compound, space group, case, experiment, theory, result
ordered Al0.25Ga0.75Te0.75Se0.25, Cm, -, -, MACE-MPA-0+D3(BJ) (machine-learned potential), ΔHf -0.41 eV per atom
Ag8Ni, I4/mmm, "biaxial ε∥ = +1.5%, (001) plane", -, HSE06, density of states N(E) averaged over approximately EF ± 0.2 eV 0.245 states/eV per atom; elastic strain energy 1.401 meV atom⁻¹; mean in-plane stress (negative in compression) 0.835 GPa
C20H18, C2, external pressure of 1.5 GPa, "C20H18 (C2): a = 12.057, b = 4.742, c = 13.08 Å (single crystal, 130 K, single-crystal X-ray diffraction, on the paper's own axes)", r2SCAN+D3(BJ), cell parameter a 11.54 Å; lattice constant b 4.089 Å; c lattice constant 13.54 Å; density 1.430 g/cm³; average distance from each atom to its closest neighbor 1.115 Å; min. C–1NN distance 1.081 Å
Cu3AsSeS3, Ama2, -, -, vdW-DF2, density of states N(E) averaged over approximately EF ± 0.4 eV 0.258 states/eV per atom
PbMg2SeTe2, P3m1, -, -, SevenNet-0 (machine-learned potential), elastic constant C44 4.90 GPa; ν_VRH 0.380; longitudinal acoustic velocity (polycrystalline average) 3.085 km s⁻¹; transverse sound velocity vt of the polycrystalline aggregate 1.359 km s⁻¹; Debye characteristic temperature from elastic data 139.4 K
Hf4IrRhCo2, Amm2, -, -, r²SCAN, average volume per atom 16.8 A^3/atom
lacunar spinel Nb4GaS8, -, external pressure of 4 GPa, -, HSE06, density of states N(E) averaged over approximately EF ± 0.4 eV 0.404 states/eV per atom
RePd6Au2, C2/m, "+1% (010) biaxial strain, out-of-plane dimension fixed", -, AM05, density of states N(E) averaged over approximately EF ± 0.2 eV 1.154 states/eV per atom